Crystal	Symmetry	System	Method	Remark	Result	experiment
BaSnO2	P4mm, #99	-	PET-OMat-S (machine-learned potential)	-	second-order elastic constant C44 25.77 GPa	-
La3Sc	Imm2, #44	under uniaxial strain of +2.4% in the [010] direction	SCAN	doubtful: the average over energy may be far from the value at the Fermi level itself, and can even change the other way	density of states within about 0.2 eV of the Fermi energy 1.622 states/eV per atom	-
NaCuF2	P4/mmm	-	DFT-LDA	-	compression modulus 89 GPa	-
LaMn2Si2	I4/mmm, #139	under uniaxial strain of +4.5% in the [110] direction	GGA-PBE	-	mean atomic volume 17.5 A^3/atom	unstrained LaMn2Si2 (I4/mmm): volume = 18.03 Å³/atom (diffraction)
cubic caesium tin bromide	-	-	r²SCAN	-	electron band mass 0.13 m_0	-
MnFePd6	Fm-3m, #225	-	PET-OMat-S (machine-learned potential)	-	longitudinal wave speed cL in a polycrystal 4.730 km/s; shear sound speed (polycrystalline) 2.409 km/s; θD from the mean sound velocity 326.9 K	-
ordered Si0.375Ge0.625	Cm, #8	+1.5% equibiaxial strain in (001)	DFT-LDA	doubtful: the gap is so narrow that the bands may be crossed or inverted	computed band gap Eg 0.09 eV	-
face-centered cubic metallic silver	-	-	GGA-PBEsol	-	density of states within about 0.2 eV of the Fermi energy 0.262 states/eV per atom; average Fermi velocity 14.22 10⁵ m/s; isotropic shear modulus μ (Hill approximation) 35.21 GPa; VRH-averaged elastic modulus E 96.13 GPa; second-order elastic constant C11 143.7 GPa; second-order elastic constant C12 106.3 GPa	shear modulus = 28.6 GPa, Young's modulus = 75.8 GPa (298 K), C11 = 124 GPa (single crystal, 300 K), C12 = 90 GPa (fcc, single crystal)
Bi2Te3-type indium sesquitelluride	R-3m, #166	-	PBE+rVV10L	-	density of states within about 0.2 eV of the Fermi energy 0.292 states/eV per atom	-
Ir3Ni3GeSi2	P-6, #174	-	PET-OMat-S (machine-learned potential)	-	mean atomic volume 12.8 A^3/atom	-
ordered W0.5Mo0.5N	Pmc21, #26	under biaxial strain of +3% in the (100) plane, other dimensions fixed	GGA-PBE	-	density of states within about 0.2 eV of the Fermi energy 0.414 states/eV per atom	-
ordered Zr0.5Ti0.5Se2	P-4m2, #115	-	PET-OMAD-S (machine-learned potential)	-	mean atomic volume 22.0 A^3/atom	Zr0.5Ti0.5Se2 (P2/m): volume = 23.13 Å³/atom (diffraction)
TaSnS4	Cmmm, #65	-	PW91	-	density of states within about 0.2 eV of the Fermi energy 0.320 states/eV per atom	-
NbTa3	P4/mmm	-	SevenNet-0 (machine-learned potential)	-	lowest optical phonon frequency at Γ (imaginary shown as negative) 62.09 cm-1	-
NiAuSn8	C222, #21	+2.4% equibiaxial strain in (100)	GGA-PBEsol	-	mean atomic volume 24.3 A^3/atom	-
K2MgO2	Immm	-	GGA-PBEsol	-	lowest optical phonon frequency at Γ (imaginary shown as negative) 82.27 cm-1	-
CdSn3Te4	P-43m	-	GGA-PBEsol	without LO-TO splitting	maximum zone-center phonon frequency (no LO-TO splitting) 121 cm-1	-
Hf5Zr2C7	I4/mmm, #139	-1% equibiaxial strain in (001)	GGA-PBEsol	-	density of states within about 0.4 eV of the Fermi energy 0.150 states/eV per atom; energy relative to the unstrained structure 4.879 meV per atom; average in-plane normal stress (+ tensile, − compressive) -6.338 GPa	-
cubic perovskite lanthanum aluminium oxide	-	pressure: 3 GPa	DFT-LDA	-	mean atomic volume 10.4 A^3/atom	LaAlO3 (Pm-3m) at ambient pressure: volume = 11.08 Å³/atom (diffraction)
BST 50/50 (BaSrTi2O6)	Pmm2, #25	under uniaxial strain of +0.8% in the [001] direction	PET-MAD-S 1.6 (machine-learned potential)	-	mean atomic volume 12.5 A^3/atom	-
SnSeS	-	two-dimensional structure	RPBE	doubtful	electron affinity (EA) 5.15 eV	-
Cd8S2Se3Te3	Pmm2, #25	cell parameters taken from Sn8S2Se3Te3	GGA-PBE	-	computed band gap Eg 0.00 eV	-
ordered Ta0.2Nb0.8C	R-3m, #166	cell parameters taken from TaNb4N5	GGA-PBE	-	density of states within about 0.2 eV of the Fermi energy 0.369 states/eV per atom	-
Ag6AsPO8	P23	at 4 GPa	GGA-PBEsol	-	mean atomic volume 13.3 A^3/atom	-